Simulation summary

Task: estimate the DFT (LDA) result for ZrSiS [P4/nmm] (+1.6% biaxial strain in the (110) plane, other dimensions held).
Answer: calculated E$_{gap}$ 0.00 eV
Measurements on unstrained ZrSiS (tetragonal layered, P4/nmm) find a band gap of 0 eV (metallic, no gap).

Task: estimate the PET-OMat-S (machine-learned potential) result for cristobalite-type boron arsenate.
Answer: bulk elastic modulus 53 GPa
Experimentally, BAsO4 (I-4) has a bulk modulus of 49 GPa (powder, high-pressure X-ray diffraction).

Task: estimate the PET-OMat-S (machine-learned potential) result for Zr$_3$ScN [Cmcm].
Answer: bulk elastic modulus 99 GPa

Q: What does LDA (VWN) give for vanadium(IV) sulfide [P-3m1]?
A: The density of electronic states g(E) within roughly 0.2 eV on either side of the Fermi level is 0.681 states/eV per atom and the mean magnitude of the group velocity on the Fermi surface is 3.453 10⁵ m/s.